Computed values

Within PET-OMAD-S (machine-learned potential), ZrTiSi2 (Pmmn) (remark: without LO-TO splitting) is found to have a top zone-centre optical mode of 398 cm⁻¹. ZrNb₃Si₂Ge₂ (Pmm2) ((001)-plane biaxial strain: +1.6%) was studied in PBE, where its DOS within ~0.2 eV of EF equals 0.546 states/eV per atom. BaB₆ (Pm-3m) was studied in r2SCAN, where its atomic volume equals 11.1 Å³/atom. In the lab, it shows a volume of 11.11 Å³/atom (diffraction). LiNbSO (Pmm2) was studied in MACE-MPA-0 (machine-learned potential), where its G_Hill equals 26.57 GPa, its Hill Young's modulus EH equals 71.91 GPa, its ν_VRH equals 0.353, its polycrystalline P-wave velocity equals 5.522 km/s, its S-wave velocity of the polycrystalline material equals 2.629 km/s and its elastic Debye temperature θD equals 349.6 K. Within PBE, Ga3AlPAs3 (Cm) is found to have a heat of formation of -0.40 eV atom⁻¹. Within PW91, VSn₂ (P6₄22) (+3.6% uniaxial deformation along [0001], cell otherwise fixed) is found to have a calculated Eg of 0.00 eV. MnZn₃ (Pm-3m) was studied in WC (remark: not the ground state), where its magnetization M equals 0.62 μB/atom. Hf₄CrCN₄ (R3m) was studied in r2SCAN, where its DOS within ~0.2 eV of EF equals 0.233 states/eV per atom, its spin polarization ratio near the Fermi energy equals -8.78 % and its maximum site-projected spin moment equals 2.378 μB. Within PET-OMat-S (machine-learned potential), ordered Ge₀.₂Si₀.₈C (I-4m2) is found to have a B0 of 198 GPa. Sn3S5Se (P3m1) was studied in PBE+D3(BJ), where its atomic volume equals 23.0 Å³/atom. Mg₅Zn₂O₇ (R-3m) was studied in rigid-ion Morse (force field), where its atomic volume equals 9.4 Å³/atom. Within HSE06@PBE, BaHfS₃ (P3m1) is found to have a calculated smallest direct gap of 2.638 eV. InGaAl4N6 (Cm) (-1.5% uniaxial strain along [100]) was studied in PET-MAD-S 1.6 (machine-learned potential), where its atomic volume equals 11.3 Å³/atom. Within LAK, Fe₂Si (P6₃/mmc) is found to have a DOS within ~0.2 eV of EF of 0.691 states/eV per atom, a spin polarization ratio near the Fermi energy of -62.77 % and a maximum site-projected spin moment of 2.616 μB. Within PBEsol, ordered Cd₀.₂₅Zn₀.₇₅Te (P3m1) ((0001)-plane biaxial strain: -2.4%) (remark: without LO-TO splitting) is found to have a top zone-centre optical mode of 200 cm⁻¹. Within rev-vdW-DF2, NbWMo₂S₈ (Pmm2) (-2% uniaxial deformation along [010]) is found to have a cell length a of 3.214 Å, a b of 11.93 Å, a c-axis lattice parameter of 5.569 Å, a density of 5.639 g/cc, a mean nearest-neighbour distance of 2.417 Å and a shortest bond length from Nb to its first coordination sphere of 2.442 Å. ordered AlAs₀.₄Sb₀.₆ (I-4m2) was studied in PBE+D3(BJ), where its elastic constant C13 equals 44.61 GPa, its elastic constant C33 equals 90.15 GPa and its elastic constant C44 equals 43.08 GPa. ordered NiSi₀.₇₅Ge₀.₂₅ (Pm) (+3% uniaxial deformation along [100]) was studied in PBE, where its cell length a equals 5.412 Å, its b equals 3.276 Å, its c-axis lattice parameter equals 5.725 Å, its density equals 6.409 g/cc, its mean nearest-neighbour distance equals 2.315 Å and its shortest bond length from Si to its first coordination sphere equals 2.293 Å. LiCaTiH₆ (F-43m) (same cell size and shape as LiSrTiH₆) was studied in PBE, where its maximum site-projected spin moment equals 0.506 μB. Within PBEsol, LiFe₆Ga₄ (R-3m) ((0001)-plane biaxial strain: -3%) is found to have a magnetization M of 1.00 μB/atom. CdO (P4/nmm) was studied in r2SCAN+rVV10, where its atomic volume equals 13.3 Å³/atom. Experimentally, CdO (Fm-3m) has a volume of 12.95 Å³/atom (diffraction). MnCo₄Ni₃ (P-4m2) ((100)-plane biaxial strain: +1.5%) was studied in PBEsol, where its c-axis lattice parameter equals 7.008 Å, its density equals 9.024 g/cc, its mean nearest-neighbour distance equals 2.427 Å, its shortest bond length from Mn to its first coordination sphere equals 2.476 Å, its distance from manganese to the furthest atom in its first coordination sphere equals 2.556 Å and its strain component in the direction normal to (100) equals -1.742 %. FeGeSi (Cmmm) ((001)-plane biaxial strain: -2%) was studied in PET-OMat-S (machine-learned potential), where its atomic volume equals 13.1 Å³/atom. CoRu₂Si₆ (P-3m1) was studied in PBEsol, where its density equals 5.666 g/cc, its mean nearest-neighbour distance equals 2.343 Å, its cell length a equals 3.738 Å, its c-axis lattice parameter equals 10.41 Å and its ⟨d⟩ from the Ru site to its 8 NNs equals 2.457 Å. Co3Cu2 (P3m1) (+1% biaxial strain in the (0001) plane) was studied in PBE, where its atomic volume equals 11.5 Å³/atom. Within MACE-MPA-0 (machine-learned potential), Hf₄Zr₃Sn (Pmm2) (remark: without LO-TO splitting) is found to have a top zone-centre optical mode of 127 cm⁻¹. Within MACE-MPA-0 (machine-learned potential), Mn₃Ni₆InGa₂ (P-3m1) (+2.4% biaxial strain in (0001), no Poisson relaxation) is found to have a strain energy of 15.46 meV per atom and a mean biaxial stress (tension positive) of 7.491 GPa. TiSnS₄ (P3m1) was studied in PET-OMAD-S+D3(BJ) (machine-learned potential), where its elastic constant C44 equals 12.28 GPa and its ν_VRH equals 0.264. Within GFN1-xTB (tight binding), In₅Al₂P₄As₃ (R3m) is found to have a G_Hill of 20.14 GPa, a Hill Young's modulus EH of 54.44 GPa, an elastic constant C11 of 90.18 GPa, an elastic constant C12 of 47.82 GPa, an elastic constant C13 of 41.79 GPa and an elastic constant C33 of 106.6 GPa. SnSi2O6 (C2) was studied in PBE, where its electron effective mass m* equals 0.58 m₀. InAl₅As₂Sb₄ (P3m1) was studied in LAK (remark: doubtful: it includes the strain energy of another functional's geometry), where its heat of formation equals -0.31 eV atom⁻¹. Within PET-MAD-S 1.6 (machine-learned potential), Ta₂CSi (R-3m) is found to have an elastic constant C44 of 87.24 GPa, a ν_VRH of 0.326, a polycrystalline P-wave velocity of 5.094 km/s, a S-wave velocity of the polycrystalline material of 2.590 km/s and an elastic Debye temperature θD of 360.9 K.